Compound; Space group; Case; Theory; Remark; Result; expt.
LaAu4; #139; -; DFT-HSE06; without LO-TO splitting; highest phonon wavenumber at q = 0 (without LO–TO splitting) 164 1/cm; -
Pb2Si; #156; -; PET-MAD-S 1.6 (machine-learned potential); -; B_0 41 GPa; -
stannite-type Cu2ZnGeTe4; -; -1.5% [110] uniaxial strain; DFT-r2SCAN; -; "unit cell dimension a 5.982 Å; length of lattice vector c 12.08 Å; density 5.957 g/cm3; average distance from each atom to its closest neighbor 2.573 Å; min. Ge–1NN distance 2.638 Å; distance from Ge to its farthest first-shell neighbor 2.646 Å"; "unstrained Cu2ZnGeTe4 (stannite, I-42m): density = 6.067 g/cm³ (300 K, X-ray); unstrained Cu2ZnGeTe4 (I-42m): a = 5.99 Å (powder)"
Ba2HgP2; #139; -; DFT-HSE06; -; atomic volume 35.6 A^3/atom; -
Zr3Ga; #59; -; LDA (VWN); -; DOS near E_F (about ±0.2 eV) 1.002 states/eV per atom; -
PtMnTe4; #10; -; DFT (LDA); "not the ground state; doubtful"; atomic volume 23.4 A^3/atom; -
HfCuGa2; #123; lattice fixed to that of TaCuGa2; DFT (LDA); -; "DOS near E_F (about ±0.2 eV) 0.296 states/eV per atom; ⟨v_F⟩ 6.856 10⁵ m/s"; -
scheelite-type ScVO4; I41/a; -; DFT-r2SCAN; -; "average high-frequency dielectric constant 5.529; directionally averaged long-wavelength refractive index 2.351; linear birefringence (e-ray index minus o-ray index) -0.165"; -
AgCd2GaSe3S; Cm; -; DFT-PBEsol; -; B_0 58 GPa; -
KInO2; #194; -; r2SCAN+D3(BJ)-ATM; -; formation energy per atom -1.86 eV atom⁻¹; -
KZn2BO3Cl2; #155; ε_biax = +1.5% in the (0001) plane; PBE0; -; calculated electronic band gap 6.30 eV; unstrained KZn2BO3Cl2 (R32): optical gap = 6.42 eV (UV absorption edge)
LiCu2VSe4; #111; -; DFT-PBEsol; doubtful; "average high-frequency dielectric constant 6.654; directionally averaged long-wavelength refractive index 2.579"; -
ScLaPt2Al2; P-3m1; at 12 GPa; HISS; -; lowest zone-centre optic mode frequency (negative when imaginary) 85.89 1/cm; -
TaNb5C3; #146; -; DFT (LDA); -; DOS near E_F (about ±0.2 eV) 0.404 states/eV per atom; -
MgCdHgS3; #8; -; DFT-PBEsol; doubtful; ε_s 11.1; -
Ba2WO5; #62; +3.6% uniaxial deformation along [100], cell otherwise fixed; DFT-PBEsol; doubtful: two programs disagree under PBEsol; E(ε) − E(0) 6.642 meV/atom; -
NbRuCo2; P4/mmm; +4.5% shear strain between [001] and [110]; DFT-r2SCAN; without LO-TO splitting; highest phonon wavenumber at q = 0 (without LO–TO splitting) 254 1/cm; -
BiMoN3; Cmcm; -; DFT-PBEsol; -; lowest zone-centre optic mode frequency (negative when imaginary) -45.01 1/cm; -
Ta3In; #123; ε_biax = +1.2% in the (100) plane; DFT-r2SCAN; -; "DOS near E_F (about ±0.2 eV) 0.535 states/eV per atom; ⟨v_F⟩ 3.950 10⁵ m/s; E(ε) − E(0) 3.537 meV/atom; mean in-plane stress σ_∥ (positive = tensile) 2.680 GPa"; -
Mg4NbBiN6; #8; -; PET-OMat-S+D3(BJ) (machine-learned potential); -; atomic volume 13.8 A^3/atom; -
Au3Cu; #139; -; vdW-DF3-opt2; -; "DOS near E_F (about ±0.2 eV) 0.282 states/eV per atom; ⟨v_F⟩ 11.31 10⁵ m/s"; -
CaHfAu2; #123; -; DFT-PBEsol; -; "DOS near E_F (about ±0.2 eV) 0.796 states/eV per atom; ⟨v_F⟩ 3.813 10⁵ m/s; G_VRH 32.05 GPa; E_VRH 85.87 GPa; elastic stiffness c11 113.0 GPa; elastic stiffness c12 82.43 GPa"; -
GaP; -; -; AM05; -; atomic volume 20.1 A^3/atom; volume = 20.24 Å³/atom (diffraction)
Al2GaAs3; #146; -; DFT (LDA); -; calculated electronic band gap 1.06 eV; -